DFT results

Formula, Symmetry, Case, Method, Remark, Result, experiment
AgMgBeAlTe4, I-4, -, r²SCAN+rVV10, -, formation energy from the elements -0.5 eV per atom, -
AgCuHgGeTe4, I-4, "temperature: 300, bands: hse06, doping: 20", "Boltzmann transport with scattering in proportion to the density of states (r²SCAN's bands fitted to HSE06's, with spin-orbit coupling)", -, Seebeck coefficient at 300 K and an electron concentration of 10²⁰ cm⁻³ with a scattering rate proportional to the density of states -14 μV K⁻¹; Seebeck coefficient at 300 K and a hole concentration of 10²⁰ cm⁻³ (scattering rate proportional to the DOS) 49 μV K⁻¹, -
rhombohedral Co1 Mn1 O6 Pb2, #146, -, r²SCAN+U, -, formation energy from the elements -1.4 eV per atom, -
Ta9Fe11Sb10, P-4m2, -, DFT-r2SCAN, the magnetic order is undecided, "largest atom-resolved magnetic moment 3.08 Bohr magnetons; volume magnetization μ_0M 0.07 T; absolute value of the spin polarization at E_F 100 %; lowest energy among non-FM spin configurations, referenced to FM 0.0 meV per magnetic atom", -
WO2, Fm-3m, -, r²SCAN+U, -, atomic volume 10 Å3/atom, WO2 (P21/c): volume = 11.09 Å³/atom (diffraction)
monoclinic aluminum vanadate (AlVO4), #12, temperature: 300, Boltzmann equation in the hybrid HSE06, -, "HSE06-BTE ⟨κ_l⟩ at 300 K 13.90 W/m-K; phonon thermal conductivity κ_ph at 300 K in the direction of poorest heat conduction, calculated with HSE06 9.80 W/m-K; κ_ph anisotropy ratio (max/min, 300 K, HSE06-BTE) 1.82; mean frequency-normalised phonon linewidth at 300 K from HSE06 Boltzmann transport 1.56 %; fractional contribution of the wave-like channel to κ_ph at T = 300 K (BTE, HSE06 force constants) 4.03 %", -
T′-La2CuO4, I4/mmm, "temperature: 300, mass of: La, mass: 75.0", "Boltzmann equation in the hybrid HSE06, with La's mass set to 75", "without scattering by spins, k-mesh untested", "BTE-calculated LTC along the b axis at 300 K using the HSE06 hybrid functional with one element assigned a different mass 10.71 W/m-K; lattice thermal conductivity along the c axis at 300 K (BTE, HSE06) with the atomic mass of one element altered 4.86 W/m-K", -
orthorhombic Fe1 O6 Os1 Pb2(0 1 0) slab, #74, -, DFT-r2SCAN, -, E_surf 0.5 J/m^2, -
triclinic Cs2 Hf1 Li1 Na1 O4(0 0 1) slab, #2, -, DFT-r2SCAN, -, E_surf 0.4 J/m^2, -
tetragonal Ge2 Mg2 Ni1 Zn1, #115, -, DFT-PBEsol, -, atomic volume 16 Å3/atom, -
Ca3PbTe4, Pm-3m, -, r²SCAN+rVV10, -, magnetic moment 0.0 μ_B/atom, -
hexagonal Ag2 Au3 Rb1, #191, -, DFT-r2SCAN, -, ρ_calc 11.26 g cm⁻³; energy relative to competing phases 41 meV/atom; electronic DOS g(E_F) 0.25 per eV per atom, -